Computed values

LDA gives GeSi7 [Pmm2, no. 25] a volume per atom of 19.9 Å3/atom. HSE06 gives LaAgZn2 [F-43m, no. 216] a volume per atom of 21.6 Å3/atom. WC predicts that Cs2TaOBrF4 [I4mm, no. 107] has a volume per atom of 23.5 Å3/atom. rVV10 predicts that Eu4AgAs [Cmmm, no. 65] has a volume per atom of 31.2 Å3/atom. BEEF-vdW predicts that CoRuAg [I4mm, no. 107] (remark: doubtful) has a volume per atom of 14.5 Å3/atom. rev-vdW-DF2 gives Hf2S2SeTe [P3m1, no. 156] a volume per atom of 24.4 Å3/atom. r²SCAN+rVV10 gives CrRh [Pmma] (at 4 GPa) a volume per atom of 12.3 Å3/atom. OFR2 predicts that TiRhPt [P63/mmc] has a volume per atom of 14.6 Å3/atom. SCAN+rVV10 predicts that MgYAu2Zn2 [P-3m1, no. 164] has a volume per atom of 18.3 Å3/atom. r2SCAN predicts that MoZn3 [Pmm2, no. 25] has a volume per atom of 14.5 Å3/atom. r2SCAN predicts that Ti4NiAu [P4/mmm, no. 123] has a volume per atom of 15.7 Å3/atom. PET-OMat-S (machine-learned potential) gives InB4P5 [R3m, no. 160] a volume per atom of 14.4 Å3/atom. r2SCAN predicts that GeSi4C5 [P3m1, no. 156] has a volume per atom of 10.6 Å3/atom. PET-OMAD-S (machine-learned potential) gives In2Ga2AlP5 [Imm2] a volume per atom of 22.2 Å3/atom. HSE06 predicts that NaYO2 [R3m, no. 160] has a volume per atom of 14.3 Å3/atom. In the lab, NaYO2 (C2/c) shows a volume of 13.62 Å³/atom (diffraction). MACE-MPA-0 (machine-learned potential) predicts that KCd2InSe4 [I-42m, no. 121] (+3% biaxial strain parallel to (001)) (remark: doubtful: it relaxed to a cell whose proportions differ from the given one's by over 8%) has a volume per atom of 32.0 Å3/atom. PBEsol predicts that FeGaO3 [P63/mmc] (remark: not the ground state) has a volume per atom of 10.5 Å3/atom. HSE06+D3 predicts that t-Se (-0.75% biaxial strain parallel to (10-10)) has a volume per atom of 29.5 Å3/atom. As measured, unstrained Se (P3121) has a volume of 26.10 Å³/atom (diffraction). PET-MAD-S 1.6 (machine-learned potential) predicts that Ti [Im-3m] has a volume per atom of 17.3 Å3/atom. As measured, Ti (Im-3m) has a volume of 17.68 Å³/atom (298 K, diffraction). revTPSS predicts that ZrSiC2 [P3m1, no. 156] has a volume per atom of 13.3 Å3/atom. r2SCAN gives In2Al4AsSb5 [P3m1] a volume per atom of 30.1 Å3/atom. r2SCAN predicts that Mg3CdO4 [Pmmm, no. 47] (uniaxially strained by -0.75% along [100]) has a volume per atom of 10.4 Å3/atom. r²SCAN+rVV10 gives PbCd3Se3Te [Pmm2] (-3% biaxial strain in the (010) plane) a volume per atom of 31.8 Å3/atom. spline MEAM (force field) gives bcc W (uniaxially strained by +1.5% along [110]) a volume per atom of 16.3 Å3/atom. In experiments on unstrained W (Im-3m), the volume is 15.85 Å³/atom (298 K, diffraction). LDA predicts that ScAlN2 [P3m1, no. 156] has a volume per atom of 11.9 Å3/atom. PBEsol gives Sn2Si7Ge [Cm, no. 8] a volume per atom of 22.8 Å3/atom. PET-OMat-S (machine-learned potential) predicts that TaV2SiC4 [P3m1, no. 156] (P = 4.5 GPa) has a volume per atom of 11.7 Å3/atom. optPBE-vdW predicts that CaAl2Te4 [P4/nbm, no. 125] has a volume per atom of 32.4 Å3/atom. SevenNet-0+D3(BJ) (machine-learned potential) gives beta-Mg2Si (+2% biaxial strain parallel to (111)) a volume per atom of 21.1 Å3/atom. In experiments on unstrained Mg2Si (Fm-3m), the volume is 21.22 Å³/atom (diffraction). r2SCAN predicts that AlGa3GeSb2Te [Cm, no. 8] has a volume per atom of 27.8 Å3/atom. PBEsol gives Ga5P4Sb [I-4m2, no. 119] a volume per atom of 21.6 Å3/atom. MACE-MPA-0 (machine-learned potential) predicts that Li3Tl2Br5 [C2/m, no. 12] (+1% biaxial strain parallel to (001)) has a volume per atom of 29.6 Å3/atom.